Calculated properties

DFT-HSE06 predicts that AuRbF4 (P4/mbm, #127) has a calculated least direct gap of 4.71 eV.
DFT-HSE06 gives CdCsAs (P6_3/mmc, #194) a calculated least direct gap of 0.47 eV.
DFT-HSE06 predicts that NbIBr3 (Cc) has a calculated least direct gap of 0.98 eV.
r2SCANh predicts that wurtzite AlN (P63mc) has a calculated least direct gap of 5.67 eV, a density of 3.29 g/cm³ and an energy above competing phases of -1649 meV/atom. Experimentally, it has a band gap of 6.28 eV (hexagonal, 0 K) and a density of 3.26 g/cm³ (point group 6mm).
DFT-HSE06 predicts that half-Heusler TiFeTe has a calculated least direct gap of 2.64 eV.
DFT-HSE06 predicts that LuCd2NbO6 (P21/c) has a calculated least direct gap of 4.17 eV, a density of 7.79 g/cm³ and an energy above competing phases of 42 meV/atom.
r2SCAN+U gives NiIn2GaO6 (Amm2) a calculated least direct gap of 0.06 eV.
DFT-r2SCAN predicts that LiVO5P (Cmme, #67) has a calculated least direct gap of 1.78 eV.
HSEsol predicts that CaRaI4 (P2/c, #13) has a calculated least direct gap of 4.63 eV, a density of 4.83 g/cm³ and an energy above competing phases of 34 meV/atom.
DFT-HSE06 predicts that natroxalate (Na2C2O4) has a calculated least direct gap of 5.29 eV, a density of 2.31 g/cm³ and an energy above competing phases of 22 meV/atom.
vdW-DF-cx predicts that MgCl2 (Cmce, #64) has a calculated least direct gap of 5.64 eV. In experiments on MgCl2 (R-3m), the band gap is 9.2 eV.
HSE06+D3 gives CuBiSCl2 (Cmcm, #63) a calculated least direct gap of 1.74 eV, a density of 5.97 g/cm³ and an energy above competing phases of 5 meV/atom. Experiment gives it a band gap of 1.44 eV (polycrystal, optical transmission).
r2SCAN+U predicts that Cs2AuCrCl6 (I4/mmm) has a calculated least direct gap of 1.52 eV.
r2SCAN0 predicts that AlZnF5 (Immm, #71) has a calculated least direct gap of 9.47 eV, a density of 3.94 g/cm³ and an energy above competing phases of 40 meV/atom.
r2SCAN+U gives Fe2MnO4 (Pmn2_1, #31) a calculated least direct gap of 2.58 eV.
DFT-HSE06 predicts that Na2CN2 (C2/m, #12) has a calculated least direct gap of 4.46 eV, a density of 2.18 g/cm³ and an energy above competing phases of -177 meV/atom.